formula; space group; system; observed; functional; remark; result
SmSbO4; P21/c; -; -; HSE06; 4f levels left out; theoretical E_gap 4.2 eV
β′-arsenic telluride; No. 11; -; -; r2SCAN+rVV10; -; net spin moment 0.0 μB per atom
(11-20) BaInBi surface; No. 156; -; -; r2SCAN; -; Ead (intact CO2, r2SCAN) -0.78 eV
Cu2AgSn; No. 225; -; -; r2SCAN; -; "shear elastic modulus 25 GPa; modulus of elasticity in tension 69 GPa"
potassium calcium bromide (KCaBr3); No. 62; -; -; r2SCAN+rVV10; -; cell volume per atom 32 Å³ per atom
ordered Sb2Te1.5Se1.5; No. 160; -; -; r2SCAN+rVV10; -; cell volume per atom 30 Å³ per atom
Y3TaN4; No. 65; -; -; r2SCAN; -; cell volume per atom 13 Å³ per atom
Fe2Zn3; No. 139; -; -; r2SCAN; -; net spin moment 1.1 μB per atom
ordered ZnTe0.25Se0.75; No. 160; C interstitial; -; r2SCAN+rVV10; -; "lattice volume expansion due to a single carbon interstitial 7.0 Å³; change in total magnetization of the cell upon insertion of one C atom 0.00 μ_B"
Cd16Zn7SnSe16S8; No. 6; -; -; HSEsol; -; enthalpy of formation -0.7 eV/atom
Bi4Cu4Se9; No. 62; -; -; HSE06; -; "theoretical smallest direct gap 1.02 eV; theoretical energy gap including spin-orbit interaction 0.51 eV"
(20-21) hexagonal close-packed yttrium surface; -; -; -; r2SCAN; -; specific surface energy 1.0 J/m²
(103) TiV2C2 surface; No. 71; -; -; r2SCAN; -; work function φ 4.2 eV
La2Fe2Ge2N; C2/m; -; -; r2SCAN; -; "shear elastic modulus 44 GPa; modulus of elasticity in tension 113 GPa"
potassium hydrosulfide (KSH); No. 11; -; -; r2SCAN+rVV10; -; cell volume per atom 22 Å³ per atom
Mg4SiS6; No. 9; -; -; r2SCAN+rVV10; -; enthalpy of formation -1.4 eV/atom
PdSi15C16; No. 121; -; -; r2SCAN; -; net spin moment 0.0 μB per atom
VTeSe; No. 156; -; -; r2SCAN+rVV10; -; "exfoliation energy 23.6 meV/Å^2; non-dispersion part of the exfoliation energy 6.39 meV/Å^2"
CsCuO; Cmcm; -; -; HSE06; -; "theoretical smallest direct gap 2.26 eV; theoretical energy gap including spin-orbit interaction 2.25 eV"
CrVO4-type TiPO4; Cmcm; -; -; r2SCAN+U; -; "density ρ 3.50 g/cc; decomposition energy ΔEd (compound minus competing phases) -45 meV per atom"
wurtzite-stannite copper cadmium germanium sulfide; -; -; band gap = 2.05 eV (orthorhombic wurtzite-like, quoted from earlier experiment); an optimally tuned hybrid with spin-orbit coupling; -; theoretical E_gap 1.9 eV
Zr2Sn; No. 140; -; -; r2SCAN+rVV10; -; net spin moment 0.0 μB per atom
2H-tungsten disulfide; No. 194; -; band gap = 1.4 eV (bulk, indirect); HSE06; -; theoretical E_gap 1.5 eV
Li4P2O7; P-1; -; -; HSE06; -; net spin moment 0.0 μB per atom
La2PtO4; No. 64; -; -; r2SCAN; -; "density ρ 8.35 g/cc; decomposition energy ΔEd (compound minus competing phases) 36 meV per atom; cohesive energy 6.37 eV/atom"
Te2SeO7; Pmn21; Sb on Te's site; -; the study of a defect (r2SCAN+rVV10, against HSE06's band edges, with one trapped carrier's self-interaction removed); -; defect formation energy E_f (EF at midgap, most favorable chemical potentials) 0.72 eV
Nb3AlC2; P63/mmc; -; -; LDA; -; net spin moment 0.0 μB per atom
(105) Th2AlC2 surface; No. 139; -; -; RPBE; -; RPBE-calculated oxygen adsorption energy ΔE_O* -3.21 eV
chalcopyrite CdSiAs2; I-42d; temperature: 300, doping: 18; -; scattering in proportion to the density of states in r2SCAN; -; "thermopower at 300 K for electron doping of 10¹⁸ cm⁻³ (scattering rate ∝ DOS) -133 μV/K; S (p = 10¹⁸ cm⁻³, T = 300 K, τ⁻¹ ∝ DOS) 256 μV/K"
Sc3SnN2; No. 194; -; -; r2SCAN+rVV10; -; "density ρ 5.24 g/cc; decomposition energy ΔEd (compound minus competing phases) 6 meV per atom; cohesive energy 6.03 eV/atom; total DOS at the Fermi energy 0.21 per eV per atom"
InSbTe3; No. 11; -; -; r2SCAN+rVV10; -; bulk modulus B0 30 GPa
NaLi2AsO4; No. 31; -; -; HSE06; -; theoretical E_gap 6.2 eV